Ga$_{3}$P$_{2}$As (P3m1, trigonal) by DFT (PBEsol) (remark: without LO-TO splitting) → highest phonon wavenumber at q = 0 (without LO–TO splitting) 366 cm⁻¹
WTaC$_{2}$ (P4/mmm, tetragonal), ε$_{biax}$ = +1.5% in the (001) plane, all other strains zero by PET-OMAD-S (machine-learned potential) (remark: without LO-TO splitting) → highest phonon wavenumber at q = 0 (without LO–TO splitting) 615 cm⁻¹
HfTaB2 (P4/mmm), on the lattice of HfTaC2 by DFT (r2SCAN) (remark: without LO-TO splitting) → highest phonon wavenumber at q = 0 (without LO–TO splitting) 721 cm⁻¹
alpha-Ti by GFN1-xTB (tight binding) (remark: without LO-TO splitting) → highest phonon wavenumber at q = 0 (without LO–TO splitting) 307 cm⁻¹
Al$_{2}$GaInP$_{4}$ (P3m1, trigonal) by DFT (LDA) (remark: without LO-TO splitting) → highest phonon wavenumber at q = 0 (without LO–TO splitting) 450 cm⁻¹
InBN$_{2}$ (P$\bar{6}$m2, hexagonal) by rev-vdW-DF2 (remark: without LO-TO splitting) → highest phonon wavenumber at q = 0 (without LO–TO splitting) 883 cm⁻¹
Sn$_{3}$SSe$_{2}$ (P$\bar{3}$m1, trigonal) by MACE-MPA-0 (machine-learned potential) (remark: without LO-TO splitting) → highest phonon wavenumber at q = 0 (without LO–TO splitting) 201 cm⁻¹
wurtzite SiGe by PW91 (remark: without LO-TO splitting) → highest phonon wavenumber at q = 0 (without LO–TO splitting) 396 cm⁻¹; vs observed: Si0.5Ge0.5 (diamond-type random alloy, Fd-3m): highest zone-centre phonon 490 cm⁻¹ (film, 300 K, Raman scattering)
ordered Ba0.5Ca0.5HfO3 (P4/mmm) by SevenNet-l3i5 (machine-learned potential) (remark: without LO-TO splitting) → highest phonon wavenumber at q = 0 (without LO–TO splitting) 797 cm⁻¹
α-Zr (P63/mmc), -3.6% biaxial strain in the (0001) plane, other dimensions held by DFT (LDA) (remark: without LO-TO splitting) → highest phonon wavenumber at q = 0 (without LO–TO splitting) 202 cm⁻¹
B2 TlMg (Pm$\bar{3}$m, cubic) by DFT (PBEsol) (remark: without LO-TO splitting) → highest phonon wavenumber at q = 0 (without LO–TO splitting) 150 cm⁻¹
Mo$_{2}$CuLaO$_{6}$ (P4/mmm, tetragonal) by CHGNet 0.3.0 (machine-learned potential) (remark: without LO-TO splitting) → highest phonon wavenumber at q = 0 (without LO–TO splitting) 467 cm⁻¹
Hf$_{3}$La$_{2}$K$_{2}$O$_{10}$ (I4/mmm, tetragonal) by CHGNet 0.3.0 (machine-learned potential) (remark: without LO-TO splitting) → highest phonon wavenumber at q = 0 (without LO–TO splitting) 742 cm⁻¹
Ir$_{2}$ThSi$_{2}$ (P4/nmm, tetragonal), biaxial ε$_{∥}$ = -1.5%, (001) plane by DFT (PBEsol) (remark: without LO-TO splitting) → highest phonon wavenumber at q = 0 (without LO–TO splitting) 439 cm⁻¹
Sb$_{4}$S$_{3}$Te$_{3}$ (Immm, orthorhombic) by PET-OMat-S (machine-learned potential) (remark: without LO-TO splitting) → highest phonon wavenumber at q = 0 (without LO–TO splitting) 216 cm⁻¹
Cd4TeS3 (P-43m), +2.4% uniaxial strain along [111], other dimensions held by PET-MAD-S 1.6+D3(BJ) (machine-learned potential) (remark: without LO-TO splitting) → highest phonon wavenumber at q = 0 (without LO–TO splitting) 264 cm⁻¹
cubic CdS (F$\bar{4}$3m, cubic) by PBE+D3 (remark: without LO-TO splitting) → highest phonon wavenumber at q = 0 (without LO–TO splitting) 233 cm⁻¹; vs observed: CdS (F-43m): highest zone-centre phonon 246 cm⁻¹ (film, 4.1 nm, 100 K, in situ resonant Raman)
InBPSb (R3m, rhombohedral) by PET-OMat-S (machine-learned potential) (remark: without LO-TO splitting) → highest phonon wavenumber at q = 0 (without LO–TO splitting) 663 cm⁻¹
FeB-type TiSi (Pnma, orthorhombic), uniaxial strain ε = -1.5% along [010] by MACE-MPA-0 (machine-learned potential) (remark: without LO-TO splitting) → highest phonon wavenumber at q = 0 (without LO–TO splitting) 409 cm⁻¹
SnSSe, 2D sheet by DFT (PBE) (remark: without LO-TO splitting) → highest phonon wavenumber at q = 0 (without LO–TO splitting) 315 cm⁻¹
HfTiZr2O8 (I-42m), +0.75% biaxial strain in the (110) plane by DFT (PBE) (remark: without LO-TO splitting) → highest phonon wavenumber at q = 0 (without LO–TO splitting) 725 cm⁻¹
Al$_{2}$PAs (R3m, rhombohedral), biaxial ε$_{∥}$ = +1%, (0001) plane by DFT (PBEsol) (remark: without LO-TO splitting) → highest phonon wavenumber at q = 0 (without LO–TO splitting) 413 cm⁻¹
ScKO$_{2}$ (R$\bar{3}$m, rhombohedral), uniaxial strain ε = +3% along [1$\bar{1}$00] by DFT (LDA) (remark: without LO-TO splitting) → highest phonon wavenumber at q = 0 (without LO–TO splitting) 531 cm⁻¹
zinc-blende GaAs, uniaxial strain ε = +2% along [110] by bond-order (force field) (remark: without LO-TO splitting) → highest phonon wavenumber at q = 0 (without LO–TO splitting) 302 cm⁻¹; vs observed: unstrained GaAs (F-43m): highest zone-centre phonon 267.5 cm⁻¹ (zone-centre TO phonon)
HfSiC$_{2}$ (R3m, rhombohedral), shear strain of +2.25% between the [11$\bar{2}$0] and [1$\bar{1}$00] directions by DFT (LDA) (remark: without LO-TO splitting) → highest phonon wavenumber at q = 0 (without LO–TO splitting) 791 cm⁻¹
K$_{4}$Cs (C2/m, monoclinic) by PET-OMAD-S (machine-learned potential) (remark: without LO-TO splitting) → highest phonon wavenumber at q = 0 (without LO–TO splitting) 92 cm⁻¹
tetragonal ZrO$_{2}$, ε$_{biax}$ = +2.4% in the (001) plane, all other strains zero by rigid-ion Morse (force field) (remark: doubtful; without LO-TO splitting) → highest phonon wavenumber at q = 0 (without LO–TO splitting) 705 cm⁻¹; vs observed: unstrained ZrO2 (tetragonal, P42/nmc): highest zone-centre phonon 648 cm⁻¹ (powder, Raman spectroscopy)
rock-salt ZnO (Fm-3m) by DFT (PBEsol) (remark: without LO-TO splitting) → highest phonon wavenumber at q = 0 (without LO–TO splitting) 236 cm⁻¹; vs observed: ZnO (P63mc): highest zone-centre phonon 552 cm⁻¹ (the silent B1 mode, at 10 K, by inelastic neutron scattering, on a single crystal)
BiAgS$_{2}$ (R$\bar{3}$m, rhombohedral), uniaxial strain ε = +3.6% along [11$\bar{2}$0] by WC (remark: without LO-TO splitting) → highest phonon wavenumber at q = 0 (without LO–TO splitting) 254 cm⁻¹
hexagonal diamond Si (P6$_{3}$/mmc, hexagonal), biaxial ε$_{∥}$ = +3.6%, (0001) plane by SevenNet-0 (machine-learned potential) (remark: without LO-TO splitting) → highest phonon wavenumber at q = 0 (without LO–TO splitting) 401 cm⁻¹; vs observed: unstrained Si (4-layer polytype, P63/mmc): highest zone-centre phonon 516 cm⁻¹ (powder, Raman at room temperature)
Al$_{3}$InO$_{6}$ (R3, rhombohedral) by DFT (PBEsol) (remark: without LO-TO splitting) → highest phonon wavenumber at q = 0 (without LO–TO splitting) 702 cm⁻¹
hcp Al (P6$_{3}$/mmc, hexagonal) by SevenNet-l3i5 (machine-learned potential) (remark: without LO-TO splitting) → highest phonon wavenumber at q = 0 (without LO–TO splitting) 257 cm⁻¹